monoclinic In4NSbPAs [Cm] (uniaxial strain ∥ [010]: -0.75%) was studied in r2SCAN, where its lowest zone-center optical phonon frequency (negative if imaginary) equals 40.58 cm^-1.
Within HSE06, rhombohedral Nb2V3Fe [R-3m] ((0001) plane strained biaxially by -3%) is found to have a lowest zone-center optical phonon frequency (negative if imaginary) of 152.4 cm^-1.
Within r2SCAN, α-rhombohedral boron (under 5 GPa) is found to have a lattice parameter along the a axis of 4.862 Å, a c of 12.43 Å, a mass per unit volume of 2.539 g/cm^3, a ⟨dNN⟩ of 1.711 Å, a smallest first-neighbour distance of boron of 1.655 Å and a distance from B to its farthest first-shell neighbor of 1.989 Å. In the lab, B (alpha-rhombohedral, R-3m) at ambient pressure shows a = 4.909, c = 12.57 Å (single crystal, 90 K, hexagonal setting, single-crystal X-ray diffraction). In the lab, B (β, R-3m) at ambient pressure shows a density of 2.34 g/cm³ (single crystal, 293 K).
Within DD-RSH-CAM, tetragonal Cs4TlI4Cl [I4] (uniaxial strain ∥ [100]: -1.6%) is found to have a computed smallest valence-to-conduction band gap at the same k-point of 6.119 eV.
orthorhombic LaNi2AsN [Cmcm] was studied in optB86b-vdW (remark: doubtful: it includes the strain energy of another functional's geometry), where its enthalpy of formation equals -0.85 eV/atom.
CdHgZn3S3Te2 [Cm] was studied in r2SCANh, where its average volume per atom equals 25.1 Å^3/atom.
Within PBEsol, cubic TiAuIn [F-43m] is found to have an enthalpy of formation of -0.32 eV/atom.
Within PET-OMat-S (machine-learned potential), orthorhombic Cs2VI3F [Immm] (uniaxial strain ∥ [010]: +1%) is found to have an average volume per atom of 38.9 Å^3/atom.